In the lab, MgTe (zincblende, F-43m) shows a band gap of 3.4 eV (direct, low temperature). r2SCAN gives NiAs-type MgTe a theoretical largest gap near E_F of 1.352 eV and a theoretical E_LUMO − E_HOMO of 1.352 eV.

In the lab, undoped ThNCl (P4/nmm) shows a band gap of 3.79 eV (UV-vis diffuse reflectance). HISS predicts that I substituting for Cl in ThNCl (P4/nmm) (1 in 16) has a theoretical largest gap near E_F of 4.207 eV and a theoretical E_LUMO − E_HOMO of 4.207 eV.

HSE12s+SOC predicts that ordered Rb0.5Na0.5HgBr3 (R-3, #148) has a theoretical band gap E_g of 3.28 eV.

PET-OMat-S (machine-learned potential) predicts that MgPbGeSnSe4 (Imma) has a Hill shear modulus of 26.60 GPa, a Young's modulus E in the Hill approximation of 67.94 GPa, a largest normal-mode wavenumber at the simulation cell's Brillouin-zone center of 188.5 cm^-1, a Hill-averaged Poisson ratio of 0.277, a polycrystalline longitudinal elastic wave velocity v_l of 3.808 km s⁻¹ and a transverse sound velocity v_t of the polycrystalline aggregate of 2.114 km s⁻¹.

r²SCAN+SOC predicts that the Ca4InPd(001) surface (C2/c, #15) (8.4 Å film) (remark: doubtful: it includes the strain energy of another functional's geometry) has a surface energy γ of 0.69 J m⁻².

r2SCAN gives SrAlNbO5 (C2/c) a formation energy of -3.27 eV per atom.

HSE06+D3(BJ) predicts that a neutral Ga vacancy (site 1 of 4) in Ga4Al4Se7S (P3m1) (48-atom cell) has a theoretical largest gap near E_F of 1.005 eV and a theoretical E_LUMO − E_HOMO of 0.000 eV.

PBEsol predicts that Ge-site Ta (Ta_Ge) in β-Ge3N4 (1 in 12) (remark: doubtful: the moment doesn't fit the electron count, so bands are partly filled on this k-mesh) has a M_tot per cell of 0.600 μ_B and a maximum atom-resolved spin moment of 0.149 μ_B.

HSE06 gives Cu2HfS2Se (C2/m, #12) a cell parameter a of 18.78 Å, a unit-cell parameter b of 3.799 Å, a lattice constant c of 6.873 Å, a calculated density of 6.120 g cm⁻³, an average nearest-neighbour interatomic distance of 2.340 Å and a cell angle beta (conventional cell) of 96.93 deg.

HSE12 predicts that Ag7Au3Sn (P3m1, #156) has an average DOS within approximately ±0.4 eV of the Fermi level of 0.224 states/eV per atom.

HSE06+D3(BJ) gives a sheet of SbSeCl (P3m1) (2 layers) a theoretical band gap E_g of 1.13 eV.

HSE06 gives In3Ga2As3Sb2 (Imm2) a theoretical smallest direct gap of 0.200 eV.